Calculated properties

When Ag2S in I4132 is calculated with r2SCAN+rVV10, the volume is 18.9 Å³/atom. Experiment gives Ag2S (P21/c) a volume of 17.97 Å³/atom (diffraction).

When BeRh2O4 in Pnma is calculated with DFT-HSE06, the volume is 9.9 Å³/atom.

We ran DFT-r2SCAN on NaLi7O4 in R-3m and found that its volume is 8.8 Å³/atom.

When Nb2SiTe4 in P21/c is calculated with r2SCAN+rVV10, the volume is 26.1 Å³/atom.

When TlGa5O6H6F12 in P-1 is calculated with DFT-r2SCAN, the volume is 10.1 Å³/atom.

We ran r2SCAN+rVV10 on Mn3Y2Te3O18 in R32 and found that its volume is 12.3 Å³/atom.

When B3ON2F in Pnma is calculated with r2SCAN+rVV10, the volume is 9.8 Å³/atom.

When ZnFeSi2N4 in P21 is calculated with DFT-r2SCAN, the volume is 10.3 Å³/atom.

When LaKSiO4 in Pnma is calculated with DFT-r2SCAN, the volume is 13.9 Å³/atom.

We ran DFT-r2SCAN on Tc36C17O in P-6m2 (spin polarization neglected) and found that its volume is 11.3 Å³/atom.

We ran DFT-r2SCAN on Zn5Ag7La in Imm2 and found that its volume is 17.5 Å³/atom.

When YGd2O3ClF2 in P4/nmm is calculated with r2SCAN+rVV10, the volume is 14.8 Å³/atom.